Simulation summary

beta-Sn3N4 (P63/m)
functional: PET-OMAD-S+D3(BJ) (machine-learned potential)
volume: 16.3 Å³ per atom

Si3P4 (P63/m)
functional: DFT (PBE)
volume: 21.9 Å³ per atom

cubic strontium titanate (Pm-3m, no. 221)
functional: DFT (PBEsol)
volume: 11.8 Å³ per atom
experimental value: volume = 11.91 Å³/atom (diffraction)

nickel(II) sulfide (P4_2/mmc, no. 131)
functional: DFT (PBEsol)
volume: 15.3 Å³ per atom
experimental value: NiS (R3m): volume = 13.96 Å³/atom (diffraction)

Pb2HfTiO6 (Pmm2, no. 25)
functional: SevenNet-0 (machine-learned potential)
volume: 14.0 Å³ per atom

L10 FePt (P4/mmm)
functional: DFT (PBEsol)
volume: 13.4 Å³ per atom
experimental value: volume = 13.80 Å³/atom (diffraction)

TiBiRu2O6 (R3, no. 146)
functional: DFT (PBEsol)
volume: 11.5 Å³ per atom

WGeSi (Cmcm, no. 63)
functional: DFT (PBE)
volume: 14.5 Å³ per atom